Calculated properties

CH$_{4}$N$_{2}$Se [P$\bar{4}$2$_{1}$m] by HSE06+D3 → a-axis length 6.237 Å, lattice constant c 5.708 Å, volumetric mass density 1.840 g/cm3, average distance from each atom to its closest neighbor 1.159 Å, minimum distance from Se to its nearest neighbors 1.861 Å, longest center-to-vertex distance in the Se coordination polyhedron 1.861 Å
W$_{2}$S$_{2}$SeTe [P3m1], -1% biaxial strain in the (0001) plane by r2SCAN+D3(BJ) → a-axis length 3.253 Å, lattice constant c 13.00 Å, volumetric mass density 8.894 g/cm3, average distance from each atom to its closest neighbor 2.479 Å, minimum distance from Te to its nearest neighbors 2.700 Å, longest center-to-vertex distance in the Te coordination polyhedron 2.700 Å
Co$_{4}$Ru$_{5}$Nb$_{3}$ [Pmmm] by r2SCAN → a-axis length 3.757 Å, cell parameter along the b axis 3.778 Å, lattice constant c 11.25 Å, volumetric mass density 10.60 g/cm3, average distance from each atom to its closest neighbor 2.636 Å
Hf5Fe4Ga [P4/mmm] by PBEsol → a-axis length 3.112 Å, lattice constant c 15.93 Å, volumetric mass density 12.76 g/cm3, average distance from each atom to its closest neighbor 2.691 Å
CmPt$_{2}$ [Fd$\bar{3}$m], at 6 GPa by PBEsol → a-axis length 7.552 Å, volumetric mass density 19.66 g/cm3, average distance from each atom to its closest neighbor 2.824 Å, shortest Cm nearest-neighbour distance 3.131 Å, largest Cm–neighbour separation in the first coordination sphere 3.270 Å, volume strain ε$_{V}$ -3.017 %
AlFe$_{5}$ [C2/m], spins ferromagnetic by PBEsol → a-axis length 8.888 Å, cell parameter along the b axis 2.841 Å, lattice constant c 5.663 Å, volumetric mass density 7.503 g/cm3, average distance from each atom to its closest neighbor 2.412 Å, lattice parameter β (conventional cell) 108.6 deg
trigonal Se [P3121], +1.5% uniaxial strain along [11-20] by r2SCAN+D3(BJ) (remark: doubtful) → a-axis length 4.311 Å; vs experimental value: unstrained Se (metallic, hexagonal A8, P3121): a = 4.364, c = 4.959 Å (298 K)
InCs$_{2}$H$_{5}$ [P4/mmm], -1% uniaxial strain along [110] by HSE06 → a-axis length 6.552 Å, lattice constant c 4.135 Å, volumetric mass density 3.608 g/cm3, average distance from each atom to its closest neighbor 2.238 Å, minimum distance from In to its nearest neighbors 1.918 Å, longest center-to-vertex distance in the In coordination polyhedron 2.068 Å
C8H20AuF6N4P [C2/m], at 3 GPa by HSE06+D3 → a-axis length 11.95 Å, cell parameter along the b axis 6.635 Å, lattice constant c 8.234 Å, volumetric mass density 2.642 g/cm3, average distance from each atom to its closest neighbor 1.217 Å, minimum distance from Au to its nearest neighbors 2.040 Å; vs experimental value: C8H20AuF6N4P (C2/m): a = 12.255, b = 7.216, c = 8.599 Å (single crystal, 90 K, single-crystal X-ray diffraction, on the paper's own axes)
YCoIn [C2/m] by r2SCAN → a-axis length 12.12 Å, cell parameter along the b axis 4.148 Å, lattice constant c 5.008 Å, volumetric mass density 7.078 g/cm3, average distance from each atom to its closest neighbor 2.550 Å, lattice parameter β (conventional cell) 101.9 deg
Ti$_{2}$ZrBa$_{3}$O$_{9}$ [Amm2] by r2SCAN → a-axis length 4.089 Å, cell parameter along the b axis 5.741 Å, lattice constant c 17.22 Å, volumetric mass density 6.103 g/cm3, average distance from each atom to its closest neighbor 2.156 Å, minimum distance from Zr to its nearest neighbors 2.045 Å
Mg2Ni10As3P [C2], -1.5% biaxial strain in the (010) plane by r2SCAN → a-axis length 7.337 Å, cell parameter along the b axis 9.136 Å, lattice constant c 6.903 Å, volumetric mass density 7.252 g/cm3, average distance from each atom to its closest neighbor 2.293 Å, minimum distance from Ni to its nearest neighbors 2.156 Å
SnClI [Pnma], -0.5% uniaxial strain along [010] by r2SCAN+rVV10 → a-axis length 8.541 Å, cell parameter along the b axis 4.362 Å, lattice constant c 10.19 Å, volumetric mass density 4.920 g/cm3, average distance from each atom to its closest neighbor 2.772 Å, minimum distance from Sn to its nearest neighbors 2.620 Å; vs experimental value: SnClI (Pnma): a = 8.42, b = 4.43, c = 10.04 Å (X-ray diffraction, on the paper's own axes)
2H-NbSe$_{2}$ [P6$_{3}$/mmc], +1% uniaxial strain along [11-20] by r2SCAN+D3(BJ) → a-axis length 3.459 Å, lattice constant c 12.88 Å, volumetric mass density 6.200 g/cm3, average distance from each atom to its closest neighbor 2.595 Å, minimum distance from Se to its nearest neighbors 2.595 Å, longest center-to-vertex distance in the Se coordination polyhedron 2.603 Å; vs experimental value: unstrained NbSe2 (2H, P63/mmc): density = 6.3 g/cm³; unstrained NbSe2 (hexagonal, P63/mmc): a = 3.45 Å
Ti3VO8 [C222], -2.25% biaxial strain in the (100) plane by r2SCAN → a-axis length 5.476 Å, cell parameter along the b axis 9.270 Å, lattice constant c 5.221 Å, volumetric mass density 4.042 g/cm3, average distance from each atom to its closest neighbor 1.918 Å, longest center-to-vertex distance in the O coordination polyhedron 1.969 Å
VMoTe$_{4}$ [P$\bar{3}$m1], -1% biaxial strain in the (0001) plane by r2SCAN+rVV10 → a-axis length 3.541 Å, lattice constant c 28.34 Å, volumetric mass density 7.092 g/cm3, average distance from each atom to its closest neighbor 2.709 Å, minimum distance from Mo to its nearest neighbors 2.723 Å, longest center-to-vertex distance in the Mo coordination polyhedron 2.723 Å